Simulation summary

Task: estimate the r²SCAN result for Sc4ZrS (C2/c) (at 0.5 GPa).
Answer: volume 22.9 Å³ per atom

Task: estimate the PBEsol result for rhombohedral intermetallic Y2ScNi9 (R-3m, No. 166) (external pressure of 6 GPa).
Answer: volume 13.0 Å³ per atom

Task: estimate the r²SCAN+SOC result for Zr3B2 (P4/mbm).
Answer: volume 15.2 Å³ per atom

Task: estimate the MACE-MPA-0 (machine-learned potential) result for MgSc2Ni (P4/mmm).
Answer: volume 19.8 Å³ per atom

Task: estimate the PBEsol result for orthorhombic intermetallic Sc6IrCo5 (Cmmm, No. 65) (+4.5% uniaxial strain parallel to [001]).
Answer: volume 15.0 Å³ per atom

In the lab, CdS (F-43m) shows a volume of 24.81 Å³/atom (diffraction).
Q: What does HSE06 give for cubic CdS (F-43m, No. 216)?
A: The volume is 25.6 Å³ per atom.

Task: estimate the r²SCAN result for orthorhombic hafnium titanium oxide (Hf2TiO5) (Cmc2_1, No. 36) (external pressure of 6 GPa).
Answer: volume 13.2 Å³ per atom

In the lab, unstrained Cu2HfTe3 (C2/m) shows a volume of 24.42 Å³/atom (diffraction).
Q: What does HSE06 give for Cu2HfTe3 (C2/m) (-3.6% uniaxial strain along [100])?
A: The volume is 24.6 Å³ per atom.